In5Ga3P4As4 (space group Cm), +1% biaxial strain in the (010) plane; PBEsol; volume: 25 Å³/atom
CdCsLaSe3 (space group No. 63); HSE06; volume: 35 Å³/atom
AlSb (space group R-3m), at 2 GPa; PET-OMAD-S (machine-learned potential); volume: 22 Å³/atom [experimental value: AlSb (F-43m) at ambient pressure: volume = 28.86 Å³/atom (diffraction)]
Pd3Y2Zn (space group No. 123), (001)-plane biaxial strain: +2%; PET-OMat-S (machine-learned potential); volume: 20 Å³/atom
rock-salt ClNa (space group No. 225); r²SCAN; volume: 22 Å³/atom [experimental value: volume = 22.19 Å³/atom (diffraction)]
Ag2CeK2S4 (space group No. 12), -3% [001] uniaxial strain; PBEsol; volume: 23 Å³/atom
Cl6PbSi (space group No. 225); HSE06; volume: 33 Å³/atom
F6NO2V (space group No. 12); r2SCAN+D3(BJ) (remark: doubtful); volume: 12 Å³/atom
Pd8Te (space group No. 139), +1.5% [110] uniaxial strain; r²SCAN; volume: 16 Å³/atom
C6H4ClNO2 (space group No. 2), at a pressure of 4.5 GPa; r2SCAN+D3(BJ); volume: 9 Å³/atom [experimental value: C6H4ClNO2 (P-1) at ambient pressure: volume = 11.04 Å³/atom (90 K, diffraction)]
As3Co4Hf8P (space group No. 8); r²SCAN; volume: 17 Å³/atom
In2ZnN (space group Cmcm), -1.5% uniaxial strain along [100]; PBEsol; volume: 17 Å³/atom
MgTi2O4 (space group Fd-3m), -3.6% biaxial strain in the (111) plane; PET-OMat-S (machine-learned potential); volume: 11 Å³/atom
GaPd2SbTi2 (space group No. 25); r²SCAN; volume: 19 Å³/atom
full-Heusler Fe2GeTi; HSE06; volume: 12 Å³/atom
Ga4Nb3Ti (space group No. 25); r²SCAN; volume: 16 Å³/atom